First-principles data

At the DFT (PBEsol) level, RbNaNb2O6 (Pm) (remark: doubtful: it relaxed to a cell whose proportions differ from the given one's by over 8%) shows a volume of 13 Å3/atom.
According to SevenNet-l3i5+D3(BJ) (machine-learned potential), aluminum orthoniobate (AlNbO$_4$) (P2/c, monoclinic) has a volume of 10 Å3/atom.
In experiments on unstrained Pt3Ag (Pm-3m), the volume is 14.83 Å³/atom (diffraction). At the HSE06 hybrid DFT level, L1₂-ordered Pt$_3$Ag (uniaxially strained by -1.6% along [001]) shows a volume of 15 Å3/atom.
According to DFT (PBEsol), CsLiTeBr$_5$Cl (P1, triclinic) has a volume of 37 Å3/atom.
At the HISS level, CuAg$_2$In (I4/mmm, tetragonal) shows a volume of 17 Å3/atom.
At the r2SCAN meta-GGA level, YIr$_2$B$_2$C (I4/mmm, tetragonal) shows a volume of 13 Å3/atom.
According to OFR2, AuInSb (P4/nmm, tetragonal) has a volume of 25 Å3/atom.
At the TM level, Mg$_3$ZnSTe$_3$ (R3m, rhombohedral) shows a volume of 29 Å3/atom.